Q: What does PET-OMat-S (machine-learned potential) give for Hg1 Li3 [Fm-3m]?
A: The VRH shear modulus G is 7.99 GPa, the Young's modulus E in the Hill approximation is 21.65 GPa, the elastic stiffness coefficient c11 is 27.15 GPa, the elastic stiffness coefficient c12 is 23.77 GPa, the elastic stiffness coefficient c44 is 19.27 GPa and the Poisson's ratio (Hill) is 0.355.

Task: estimate the SevenNet-0 (machine-learned potential) result for Ba2TiNbO6 [P-3m1].
Answer: VRH shear modulus G 15.15 GPa, Young's modulus E in the Hill approximation 42.70 GPa, elastic stiffness coefficient c11 121.6 GPa, elastic stiffness coefficient c12 54.09 GPa, elastic stiffness coefficient c13 41.21 GPa and elastic stiffness coefficient c33 203.2 GPa

Q: What does SevenNet-l3i5 (machine-learned potential) give for ordered ScIn0.5Ga0.5S3 [R3]?
A: The VRH shear modulus G is 23.10 GPa, the Young's modulus E in the Hill approximation is 62.55 GPa, the elastic stiffness coefficient c11 is 109.7 GPa, the elastic stiffness coefficient c12 is 61.23 GPa, the elastic stiffness coefficient c13 is 48.39 GPa and the elastic stiffness coefficient c33 is 106.8 GPa.

Q: What does SevenNet-0 (machine-learned potential) give for Ag2CuIn3Sn2 [Pm] (remark: doubtful: it relaxed to a cell whose proportions differ from the given one's by over 8%)?
A: The VRH shear modulus G is 5.45 GPa, the Young's modulus E in the Hill approximation is 15.81 GPa, the Poisson's ratio (Hill) is 0.450, the longitudinal sound velocity v_l (polycrystalline) is 2.778 km/s, the transverse elastic wave velocity in the polycrystal is 0.836 km/s and the Debye temperature from elastic constants is 99.84 K.

Q: What does PET-OMat-S (machine-learned potential) give for ordered GaAs0.5Sb0.5 [P-4m2]?
A: The VRH shear modulus G is 31.63 GPa, the Young's modulus E in the Hill approximation is 78.42 GPa, the elastic stiffness coefficient c11 is 98.39 GPa, the elastic stiffness coefficient c12 is 18.18 GPa, the elastic stiffness coefficient c13 is 35.48 GPa and the elastic stiffness coefficient c33 is 76.93 GPa.

Q: What does GGA-PBEsol give for ordered KHg0.5Zn0.5As [P-6m2]?
A: The VRH shear modulus G is 19.33 GPa, the Young's modulus E in the Hill approximation is 48.17 GPa, the elastic stiffness coefficient c11 is 92.79 GPa, the elastic stiffness coefficient c12 is 40.15 GPa, the elastic stiffness coefficient c13 is 9.15 GPa and the elastic stiffness coefficient c33 is 32.78 GPa.

Task: estimate the PET-OMAD-S (machine-learned potential) result for defect chalcopyrite zinc indium selenide.
Answer: VRH shear modulus G 17.89 GPa, Young's modulus E in the Hill approximation 45.47 GPa, elastic stiffness coefficient c11 46.32 GPa, elastic stiffness coefficient c12 27.46 GPa, elastic stiffness coefficient c13 25.35 GPa and elastic stiffness coefficient c33 48.13 GPa

Task: estimate the MACE-MPA-0 (machine-learned potential) result for HfNbSiGeO8 [I-4m2].
Answer: VRH shear modulus G 82.74 GPa, Young's modulus E in the Hill approximation 218.8 GPa, elastic stiffness coefficient c11 365.9 GPa, elastic stiffness coefficient c12 82.80 GPa, elastic stiffness coefficient c13 141.5 GPa and elastic stiffness coefficient c33 391.6 GPa

Task: estimate the SevenNet-l3i5 (machine-learned potential) result for RbKCd2F6 [P4/mmm].
Answer: VRH shear modulus G 22.67 GPa, Young's modulus E in the Hill approximation 59.90 GPa, elastic stiffness coefficient c11 106.0 GPa, elastic stiffness coefficient c12 30.94 GPa, elastic stiffness coefficient c13 30.60 GPa and elastic stiffness coefficient c33 105.9 GPa

Task: estimate the GGA-PBEsol result for rock-salt germanium monosulfide [Fm-3m].
Answer: VRH shear modulus G 53.76 GPa, Young's modulus E in the Hill approximation 129.2 GPa, elastic stiffness coefficient c11 199.7 GPa, elastic stiffness coefficient c12 8.44 GPa, elastic stiffness coefficient c44 35.83 GPa and Poisson's ratio (Hill) 0.202

Task: estimate the MACE-MPA-0 (machine-learned potential) result for AgSbTi2O6 [R3].
Answer: VRH shear modulus G 12.87 GPa, Young's modulus E in the Hill approximation 34.48 GPa, elastic stiffness coefficient c11 144.6 GPa, elastic stiffness coefficient c12 53.19 GPa, elastic stiffness coefficient c13 16.71 GPa and elastic stiffness coefficient c33 18.02 GPa

Task: estimate the PET-OMat-S (machine-learned potential) result for Co5 Ni1 Ru2 [P4/mmm].
Answer: VRH shear modulus G 108.3 GPa, Young's modulus E in the Hill approximation 269.8 GPa, elastic stiffness coefficient c11 343.4 GPa, elastic stiffness coefficient c12 65.18 GPa, elastic stiffness coefficient c13 136.7 GPa and elastic stiffness coefficient c33 230.3 GPa

Q: What does GGA-PBEsol give for Ga1 N6 Sc5 [C2/m]?
A: The VRH shear modulus G is 143.9 GPa, the Young's modulus E in the Hill approximation is 352.1 GPa, the Poisson's ratio (Hill) is 0.223, the longitudinal sound velocity v_l (polycrystalline) is 9.164 km/s and the transverse elastic wave velocity in the polycrystal is 5.470 km/s.

Task: estimate the MACE-MPA-0 (machine-learned potential) result for C4 Hf4 P1 Zr1 [R3m].
Answer: VRH shear modulus G 146.7 GPa, Young's modulus E in the Hill approximation 364.4 GPa, elastic stiffness coefficient c11 445.2 GPa, elastic stiffness coefficient c12 135.3 GPa, elastic stiffness coefficient c13 146.3 GPa and elastic stiffness coefficient c33 373.5 GPa

Task: estimate the MACE-MPA-0 (machine-learned potential) result for Co8 Ni1 Ta1 Ti2 [Pmm2].
Answer: VRH shear modulus G 98.46 GPa, Young's modulus E in the Hill approximation 254.8 GPa, Poisson's ratio (Hill) 0.294, longitudinal sound velocity v_l (polycrystalline) 5.994 km/s, transverse elastic wave velocity in the polycrystal 3.237 km/s and Debye temperature from elastic constants 471.4 K

Experimentally, VN (Fm-3m) has a shear modulus of 142 GPa (NaCl type) and a Young's modulus of 380 GPa (cubic, 298 K). Experimentally, VN (Fm-3m) has a C11 of 533 GPa (film, line-focus acoustic microscopy). Experimentally, VN (cubic, Fm-3m) has a C12 of 121 GPa (epitaxial single-crystal film on MgO(001), 1.2 um thick, SAW velocity directional variation) and a C44 of 132 GPa (epitaxial single-crystal film on MgO(001), 2.6 um thick, SAW velocity directional variation).
Task: estimate the PET-MAD-S 1.6 (machine-learned potential) result for cubic vanadium nitride.
Answer: VRH shear modulus G 108.6 GPa, Young's modulus E in the Hill approximation 288.9 GPa, elastic stiffness coefficient c11 546.7 GPa, elastic stiffness coefficient c12 151.2 GPa and elastic stiffness coefficient c44 71.03 GPa

Q: What does MACE-MPA-0 (machine-learned potential) give for Dy1 Se1 Te1 Tl1 [R3m]?
A: The VRH shear modulus G is 19.69 GPa, the Young's modulus E in the Hill approximation is 49.14 GPa, the elastic stiffness coefficient c11 is 60.75 GPa, the elastic stiffness coefficient c12 is 14.82 GPa, the elastic stiffness coefficient c13 is 21.25 GPa and the elastic stiffness coefficient c33 is 56.16 GPa.

Task: estimate the PBE+D3(BJ) result for Ag1 Cl4 Sc1 [P2/m].
Answer: VRH shear modulus G 5.67 GPa, Young's modulus E in the Hill approximation 15.31 GPa and Poisson's ratio (Hill) 0.349

Measurements on PbSe (Fm-3m) find a shear modulus of 26.2 GPa (isotropic average of measured elastic constants), a Young's modulus of 64.3 GPa (polycrystal, resonant ultrasound spectroscopy), a C11 of 124 GPa (cubic), a C12 of 19.3 GPa (300 K) and a C44 of 15.9 GPa (rock salt, 298 K).
Task: estimate the GGA-PBEsol result for rock-salt lead selenide.
Answer: VRH shear modulus G 30.10 GPa, Young's modulus E in the Hill approximation 76.07 GPa, elastic stiffness coefficient c11 138.5 GPa, elastic stiffness coefficient c12 11.30 GPa and elastic stiffness coefficient c44 17.28 GPa

Task: estimate the PET-OMat-S (machine-learned potential) result for Al1 B2 N4 Y1 [Pm] (remark: doubtful: the cell is unstable against strain in DFT).
Answer: VRH shear modulus G 45.27 GPa, Young's modulus E in the Hill approximation 124.4 GPa, Poisson's ratio (Hill) 0.374, longitudinal sound velocity v_l (polycrystalline) 7.703 km/s, transverse elastic wave velocity in the polycrystal 3.456 km/s and Debye temperature from elastic constants 528.4 K

Q: What does GGA-PBEsol give for Cd2 Hg1 S2 Se1 [P3m1] (remark: doubtful)?
A: The VRH shear modulus G is 14.77 GPa, the Young's modulus E in the Hill approximation is 40.83 GPa, the elastic stiffness coefficient c11 is 81.85 GPa, the elastic stiffness coefficient c12 is 49.16 GPa, the elastic stiffness coefficient c13 is 41.83 GPa and the elastic stiffness coefficient c33 is 90.21 GPa.

As measured, Co2 Nb1 (Fd-3m) has a Young's modulus of 290 GPa (nanoindentation).
Q: What does PET-OMat-S (machine-learned potential) give for Co2 Nb1 [Fd-3m]?
A: The VRH shear modulus G is 111.3 GPa, the Young's modulus E in the Hill approximation is 282.2 GPa, the elastic stiffness coefficient c11 is 325.1 GPa, the elastic stiffness coefficient c12 is 140.8 GPa, the elastic stiffness coefficient c44 is 126.3 GPa and the Poisson's ratio (Hill) is 0.267.

Experiment gives Se (P3121) a shear modulus of 9 GPa, a Young's modulus of 24 GPa, a C11 of 19.8 GPa (single crystal), a C12 of 7.3 GPa (trigonal, single crystal, 298 K) and a C13 of 25.2 GPa (trigonal, single crystal, 298 K).
Task: estimate the GGA-PBEsol result for trigonal Se [P3121] (remark: doubtful: it relaxed to a cell whose proportions differ from the given one's by over 8%).
Answer: VRH shear modulus G 19.94 GPa, Young's modulus E in the Hill approximation 48.70 GPa, elastic stiffness coefficient c11 37.21 GPa, elastic stiffness coefficient c12 10.39 GPa and elastic stiffness coefficient c13 28.25 GPa

Q: What does MACE-MPA-0 (machine-learned potential) give for Hf1 P1 Pt1 Zr1 [P2_1/m]?
A: The VRH shear modulus G is 64.11 GPa, the Young's modulus E in the Hill approximation is 169.0 GPa, the Poisson's ratio (Hill) is 0.318, the longitudinal sound velocity v_l (polycrystalline) is 4.573 km/s, the transverse elastic wave velocity in the polycrystal is 2.363 km/s and the Debye temperature from elastic constants is 301.0 K.

Q: What does PET-OMat-S (machine-learned potential) give for Cs2MnFeS4 [Imm2] (remark: not the ground state)?
A: The VRH shear modulus G is 6.49 GPa and the Young's modulus E in the Hill approximation is 17.05 GPa.

Q: What does PET-MAD-S 1.6+D3(BJ) (machine-learned potential) give for ordered In0.75Ga0.25Se0.5S0.5 [P3m1]?
A: The VRH shear modulus G is 17.46 GPa, the Young's modulus E in the Hill approximation is 44.31 GPa, the elastic stiffness coefficient c11 is 80.75 GPa, the elastic stiffness coefficient c12 is 28.05 GPa, the elastic stiffness coefficient c13 is 12.60 GPa and the elastic stiffness coefficient c33 is 41.10 GPa.

Task: estimate the PET-MAD-S 1.6 (machine-learned potential) result for Bi1 Ca1 Hg1 [F-43m].
Answer: VRH shear modulus G 2.56 GPa, Young's modulus E in the Hill approximation 7.56 GPa, elastic stiffness coefficient c11 52.61 GPa, elastic stiffness coefficient c12 47.05 GPa, elastic stiffness coefficient c44 2.43 GPa and Poisson's ratio (Hill) 0.474

Task: estimate the PET-OMat-S (machine-learned potential) result for YMn2Sb2 [P-3m1].
Answer: VRH shear modulus G 8.20 GPa, Young's modulus E in the Hill approximation 23.28 GPa, elastic stiffness coefficient c11 82.22 GPa, elastic stiffness coefficient c12 35.33 GPa, elastic stiffness coefficient c13 32.56 GPa and elastic stiffness coefficient c33 73.69 GPa

Q: What does PET-MAD-S 1.6 (machine-learned potential) give for Au1 Cu3 Sn4 [C2]?
A: The VRH shear modulus G is 26.76 GPa, the Young's modulus E in the Hill approximation is 72.55 GPa, the Poisson's ratio (Hill) is 0.355, the longitudinal sound velocity v_l (polycrystalline) is 3.632 km/s, the transverse elastic wave velocity in the polycrystal is 1.720 km/s and the Debye temperature from elastic constants is 213.0 K.

Task: estimate the PET-OMat-S (machine-learned potential) result for L12 ScGa3 [Pm-3m].
Answer: VRH shear modulus G 34.97 GPa, Young's modulus E in the Hill approximation 90.35 GPa, elastic stiffness coefficient c11 126.0 GPa, elastic stiffness coefficient c12 45.50 GPa, elastic stiffness coefficient c44 31.83 GPa and Poisson's ratio (Hill) 0.292

When SnO2 (P42/mnm) is measured, the shear modulus is 101.7 GPa, the Young's modulus is 263 GPa (298 K), the C11 is 261.7 GPa (cassiterite (rutile structure), 298 K), the C12 is 177 GPa (single crystal, ultrasonic pulse superposition), the C13 is 155.5 GPa (cassiterite (rutile structure), 298 K) and the C33 is 449.6 GPa (single crystal).
Q: What does GGA-PBE give for rutile tin dioxide [P4_2/mnm]?
A: The VRH shear modulus G is 84.36 GPa, the Young's modulus E in the Hill approximation is 217.8 GPa, the elastic stiffness coefficient c11 is 210.6 GPa, the elastic stiffness coefficient c12 is 142.1 GPa, the elastic stiffness coefficient c13 is 129.1 GPa and the elastic stiffness coefficient c33 is 379.0 GPa.

Task: estimate the PET-OMat-S (machine-learned potential) result for MgCu2-type Pt2Y.
Answer: VRH shear modulus G 66.79 GPa, Young's modulus E in the Hill approximation 175.2 GPa, elastic stiffness coefficient c11 223.5 GPa, elastic stiffness coefficient c12 121.0 GPa, elastic stiffness coefficient c44 79.76 GPa and Poisson's ratio (Hill) 0.312